Computed values

compound; symmetry; theory; volume [Å³ per atom]; lab value
Ca₂Pd₃GaGe₄; P4̄m2; r2SCAN; 18.9; -
Pt₈In₂As; P4/mmm; r2SCAN; 16.3; -
Cs2SeI2Br4; I4/mmm; r2SCAN+rVV10; 36.6; -
C8H20Ga2O2; P-1; r2SCAN+rVV10; 9.2; -
C₂₄H₂₆N₂O₂Si₂; P1̄; r2SCAN+rVV10; 10.2; -
Co₂NiSi₂; Pmma; r2SCAN; 11.3; -
La₃Ni₂RhPt₆; R3̄m; r2SCAN; 18.3; -
SrOsO3; C2/m; r2SCAN; 15.3; -
La₆Ru₂In; C2/m; r2SCAN; 29.5; -
V₅Mo; Cmmm; r2SCAN; 13.7; -
diruthenium phosphide (Ru₂P); P6̄2m; r2SCAN; 13.2; Ru2P (Pnma): volume 13.09 Å³/atom (diffraction)
NpS4Cl4; C2/m; r2SCAN+rVV10; 27.4; -
MgPd₁₅Sb₄; P4/mmm; r2SCAN; 16.1; -
Pd₄Cu₃As; I4/mmm; r2SCAN; 13.7; -
Ti₃CS; Cmcm; r2SCAN; 12.9; -
BaAg₂SiTe₂S₂; Fmm2; r2SCAN+rVV10; 26.9; -